Simulation summary

HfCoAs2 [P-3m1]
functional: r²SCAN
largest atom-resolved magnetic moment: 0.96 Bohr magnetons
saturation magnetisation μ_0M_s: 0.19 T
absolute value of the spin polarization at EF: 38 %
energy gain of the FM state over the most stable alternative spin configuration: 20 meV per magnetic atom

Pm3Ac2As2S2 [P-3m1]
functional: r2SCAN+rVV10
remark: 4f moments left out; the magnetic order is undecided
largest atom-resolved magnetic moment: 0.19 Bohr magnetons
saturation magnetisation μ_0M_s: 0.08 T
absolute value of the spin polarization at EF: 24 %
energy gain of the FM state over the most stable alternative spin configuration: -1 meV per magnetic atom

YTi2Ge [Cmcm]
functional: GGA-PBE
largest atom-resolved magnetic moment: 0.08 Bohr magnetons
saturation magnetisation μ_0M_s: 0.03 T
absolute value of the spin polarization at EF: 34 %
energy gain of the FM state over the most stable alternative spin configuration: 5 meV per magnetic atom

LiCuFeF6 [P4_2nm]
functional: r2SCAN+U
largest atom-resolved magnetic moment: 4.03 Bohr magnetons
saturation magnetisation μ_0M_s: 0.00 T
energy gain of the FM state over the most stable alternative spin configuration: -18 meV per magnetic atom

Cr2O3(AsO4) [P1]
functional: r2SCAN+U
remark: the magnetic order is undecided
largest atom-resolved magnetic moment: 2.31 Bohr magnetons
saturation magnetisation μ_0M_s: 0.25 T
energy gain of the FM state over the most stable alternative spin configuration: 1 meV per magnetic atom

Co9Cl [P4/nmm]
functional: GGA-PBE
largest atom-resolved magnetic moment: 1.84 Bohr magnetons
saturation magnetisation μ_0M_s: 1.36 T
absolute value of the spin polarization at EF: 78 %
energy gain of the FM state over the most stable alternative spin configuration: 67 meV per magnetic atom

MnVN2 [Cmcm]
functional: r²SCAN
largest atom-resolved magnetic moment: 3.22 Bohr magnetons
energy gain of the FM state over the most stable alternative spin configuration: -92 meV per magnetic atom

Mn5Fe2Se8 [P-42m]
functional: r²SCAN
largest atom-resolved magnetic moment: 4.27 Bohr magnetons
saturation magnetisation μ_0M_s: 0.47 T

Rb2CoPtCl6 [P4/mmm]
functional: r2SCAN+U+rVV10
largest atom-resolved magnetic moment: 2.60 Bohr magnetons
saturation magnetisation μ_0M_s: 0.00 T
energy gain of the FM state over the most stable alternative spin configuration: -53 meV per magnetic atom

NaFe2S3 [P2_1/m]
functional: r²SCAN
largest atom-resolved magnetic moment: 3.08 Bohr magnetons
saturation magnetisation μ_0M_s: 0.00 T
energy gain of the FM state over the most stable alternative spin configuration: -514 meV per magnetic atom

KMn2Zn2As3 [Pmma]
functional: r²SCAN
largest atom-resolved magnetic moment: 3.94 Bohr magnetons
saturation magnetisation μ_0M_s: 0.00 T
energy gain of the FM state over the most stable alternative spin configuration: -329 meV per magnetic atom

MnIn2GaO6 [R3m]
functional: r²SCAN
largest atom-resolved magnetic moment: 3.09 Bohr magnetons
saturation magnetisation μ_0M_s: 0.00 T
energy gain of the FM state over the most stable alternative spin configuration: -73.6 meV per magnetic atom

LaFe3(BO3)4 [R32]
functional: r²SCAN
largest atom-resolved magnetic moment: 3.94 Bohr magnetons
saturation magnetisation μ_0M_s: 0.00 T
energy gain of the FM state over the most stable alternative spin configuration: -29 meV per magnetic atom

KCoVO4 [R-3]
functional: r2SCAN+U+rVV10
largest atom-resolved magnetic moment: 2.58 Bohr magnetons
saturation magnetisation μ_0M_s: 0.00 T
energy gain of the FM state over the most stable alternative spin configuration: -9 meV per magnetic atom

CoSn(BO3)2 [R-3]
functional: r2SCAN+rVV10
remark: the magnetic order is undecided
largest atom-resolved magnetic moment: 2.61 Bohr magnetons
saturation magnetisation μ_0M_s: 0.37 T
energy gain of the FM state over the most stable alternative spin configuration: 0.0 meV per magnetic atom
observed: saturation moment per atom 0.213 μB (powder, in a saturating field, 1.8 K, saturation magnetization in fields up to 14 T)

Cs2MnPdCl6 [P4/mmm]
functional: r2SCAN+U
largest atom-resolved magnetic moment: 4.41 Bohr magnetons
saturation magnetisation μ_0M_s: 0.00 T
energy gain of the FM state over the most stable alternative spin configuration: -65 meV per magnetic atom